Calculated properties

crystal; space group; system; method; remark; result; observed
orthorhombic Ti3TaNb2W3Al3; Imm2; biaxially strained by +2% in the (001) plane; PET-OMat-S+D3(BJ) (machine-learned potential); without LO-TO splitting; highest phonon wavenumber at q = 0 (without LO–TO splitting) 339 cm⁻¹; -
monoclinic BaAs2; C2/c; -; r²SCAN; -; V/N 29.0 A^3/atom; BaAs2 (Pc): volume 28.99 Å³/atom (diffraction)
Sn3Se2Te4; P-3m1; -; HSE06+D3(BJ); -; theoretical E_gap 0.00 eV; -
tetragonal BaScO2F; P4/mmm; -; HSE06; -; theoretical E_gap 4.84 eV; -
monoclinic CuGaBr4; C2; -; r²SCAN+D4; -; V/N 28.5 A^3/atom; -
orthorhombic V3Ag; Cmmm; -; SevenNet-l3i5 (machine-learned potential); -; formation energy from the elements 0.20 eV/atom; -
orthorhombic copper germanium selenide; Imm2; -; r²SCAN; -; longest Se bond length in the first coordination shell 2.505 Å; -
tetragonal Ti6Al2C; P4/mmm; -; PBEsol; without LO-TO splitting; highest phonon wavenumber at q = 0 (without LO–TO splitting) 710 cm⁻¹; -
rhombohedral KMg4P3; R-3m; -; PET-MAD-S 1.6 (machine-learned potential); -; formation energy from the elements -0.80 eV/atom; -
orthorhombic In2Al2AsSb3; Pmm2; -; PET-OMat-S (machine-learned potential); -; V/N 31.4 A^3/atom; -
monoclinic Ba3SrMg2S6; Cm; -; PBEsol; -; "transverse sound velocity v_t of the polycrystalline aggregate 2.340 km/s; θ_D from elastic constants 260.7 K"; -
tetragonal WPtAl; P4/nmm; -; PBEsol; -; compression modulus 215 GPa; -
hexagonal SiC (carborundum); P-6m2; -; GFN1-xTB (tight binding); -; V/N 9.8 A^3/atom; SiC (R3m): volume 10.33 Å³/atom (diffraction)
trigonal Si2CGe; P3m1; -; PET-MAD-S 1.6 (machine-learned potential); -; V/N 15.1 A^3/atom; -
hexagonal NbNiCuAl; P63mc; keeping the ZrNiCuAl lattice; r²SCAN; -; "average nearest-neighbor distance 2.538 Å; average nearest-neighbor distance at the 14-coordinate Nb site 2.888 Å"; -
monoclinic Cs2NiPdCoS4; C2/m; -; MACE-MPA-0 (machine-learned potential); doubtful: it relaxed to a cell whose proportions differ from the given one's by over 8%; compression modulus 18 GPa; -